LaHf3As4 (space group P63/mmc)
functional: PET-MAD, harmonic, on a structure that the potential relaxed and DFT didn't
lowest optical phonon at Γ (negative if imaginary) by a learned potential: 19 cm⁻¹
highest phonon at Γ without the LO shift by a learned potential: 237 cm⁻¹
lowest phonon among the waves that double the cell (negative if imaginary) by a learned potential: 10 cm⁻¹
most imaginary phonon (negative, or 0 if there is none) by a learned potential: 0 cm⁻¹
top of the phonon spectrum by a learned potential: 237 cm⁻¹
mean phonon frequency by a learned potential: 141 cm⁻¹

SrAlC2(01-15) surface (space group R-3m)
functional: r2SCAN
surface energy: 0.6 J/m2

LiBe4H3(BH4)6 (space group P-4)
functional: r2SCAN
magnetic moment: 0.0 μB/atom

Li2GeIrO6 (space group Pnn2)
functional: HSE06
volume: 10 Å³/atom

Co5Pd8S14 (space group C222)
functional: r2SCAN
remark: the magnetic order is undecided
largest atomic moment: 2.00 μB
magnetisation: 0.04 T
size of the spin polarisation at Fermi level: 13 %

HfMnP (space group Pnma)
functional: r2SCAN
largest atomic moment: 2.35 μB
magnetisation: 0.56 T
size of the spin polarisation at Fermi level: 48 %
lead of parallel spins over the best other order: 14 meV per magnetic atom
experiment: saturation moment per atom = 0.6667 μB (orthorhombic TiNiSi-type, 2 K, magnetometry)

Gd2IrO5 (space group P21/c)
functional: r2SCAN
remark: the magnetic order is undecided
magnetic moment: 0.1 μB/atom

YSc5N6 (space group C2/m), (131) surface
functional: r2SCAN
ionization potential: 3.5 eV

SrMn2Co2Ge3 (space group P4mm)
functional: r2SCAN
remark: the magnetic order is undecided
largest atomic moment: 3.78 μB
magnetisation: 0.00 T
size of the spin polarisation at Fermi level: 0.00 %
lead of parallel spins over the best other order: -33 meV per magnetic atom

Li3PO4 (space group Pnma), (210) surface
functional: r2SCAN
ionization potential: 6.2 eV

Nb6Sb2H (space group P-4m2)
functional: r2SCAN
magnetic moment: 0.0 μB/atom

Ca5Fe2(CO3)8 (space group P1)
functional: r2SCAN
density: 2.90 g/cm³
energy above competing phases: 30 meV/atom
cohesive energy: 5.88 eV/atom

Hg3P2(0001) surface (space group R-3m)
functional: r2SCAN+rVV10
ionization potential: 5.6 eV

Sr8Se5S2 (space group I4/mmm)
functional: r2SCANh
calculated band gap: 0.9 eV

CuMgO2 (space group I41/amd)
functional: r2SCAN+U
density: 5.15 g/cm³
energy above competing phases: 31 meV/atom

KBeVS3 (space group P63/mmc)
functional: the learned potential PET-OMATPES, at its own relaxed structure and not DFT's
volume in a learned potential, at its own relaxed structure: 20.56 Å³ per atom
formation energy in a learned potential, at its own relaxed structures: -1.126 eV per atom
energy above rivals in a learned potential, at its own relaxed structures: 197 meV per atom

moganite-type AlPO4 (space group P2/c), (101) surface
functional: r2SCAN
surface energy: 1.0 J/m2

Zr4PtGa3 (space group Imm2)
functional: r2SCAN
bulk modulus: 134 GPa

SrZr2N2S2 (space group Amm2)
functional: r2SCAN
volume: 20 Å³/atom

BiCu4O3 (space group C2), spin polarisation off
functional: r2SCAN+rVV10
density: 8.00 g/cm³
cohesive energy: 4.12 eV/atom
states at Fermi level: 0.055 per eV per atom

SnO (space group Pmn21)
functional: r2SCAN+rVV10
magnetic moment: 0.0 μB/atom

MnCo3 (space group Immm), (001) surface
functional: r2SCAN
surface energy: 2.5 J/m2

BaAcGe3 (space group Fddd)
functional: HSE06
calculated band gap: 0.3 eV

CuNi3O6 (space group Cmmm)
functional: r2SCAN+DMFT at 600 K, paramagnetic
instantaneous local moment by DMFT: 1.32 μB
paramagnet's gap by DMFT: 0.0 eV